crystal; space group; case; functional; remark; result; measured
Hg3HfS2Cl6; #14; substitutional iodine on the chlorine site (site 2 of 3), 1 in 24; HSE06 hybrid DFT; -; "computed widest band gap in the vicinity of the Fermi level 3.503 eV; computed E_LUMO − E_HOMO 3.503 eV"; -
scheelite-type CaMoO4(101) slab; -; 4.7 Å film; vdW-DF2; -; computed band gap E_g 4.52 eV; bulk CaMoO4 (tetragonal scheelite, I41/a): band gap = 4.5 eV (single crystal, optical absorption)
Ti2WMoS8; Pmm2; neutral S vacancy (next to 2 Ti and 1 W), 24-atom cell, from the pure elements; optB88-vdW; doubtful: it includes the strain energy of another functional's geometry; formation energy 2.27 eV; -
TiGa2F8; C2/m; (010) surface, 6.9 Å film; DFT-LDA; -; electron affinity 4.55 eV; -
MgCdZn4Te6; #25; -; r2SCAN meta-GGA; -; "unit-cell parameter a 4.405 angstrom; lattice parameter b 4.405 angstrom; length of lattice vector c 18.84 angstrom"; -
Ga4NP3; #25; substitutional tellurium on the phosphorus site (site 2 of 2), 1 in 12; r2SCAN meta-GGA; -; "unit-cell parameter a 3.743 angstrom; lattice parameter b 7.518 angstrom; length of lattice vector c 5.176 angstrom; average nearest-neighbor distance at the 4-coordinate dopant site 2.655 angstrom; atomic volume change ΔΩ/Ω_0 2.771 %"; -
Hf2FePtSb2; #122; -; r²SCAN+rVV10; -; volume 19.7 Å³ per atom; -
V5Ir; Cmmm; (010) surface, 18.7 Å film; MS1; -; computed band gap E_g 0.00 eV; -
Zr4PtIn2Ga; #139; -; r2SCAN meta-GGA; -; "crystal density 8.839 g/cm3; mean nearest-neighbor separation 2.995 angstrom; unit-cell parameter a 4.381 angstrom; length of lattice vector c 33.64 angstrom; average distance between In and its 12 nearest neighbours 3.102 angstrom; average distance between Ga and its 12 nearest neighbours 3.066 angstrom"; -
Zn2PAt; #122; -; HSE12; -; computed smallest valence-to-conduction band gap at the same k-point 2.383 eV; -
WMo(010) slab; #38; 4.4 Å film; r2SCAN meta-GGA; -; "mean nearest-neighbor separation 2.561 angstrom; slab thickness d between the centres of the outermost atoms 2.065 angstrom; separation of the closest pair of atoms 2.551 angstrom"; -
Ga4B2P4SbAs; #21; -; DFT (PBEsol); -; heat of formation -0.06 eV/atom; -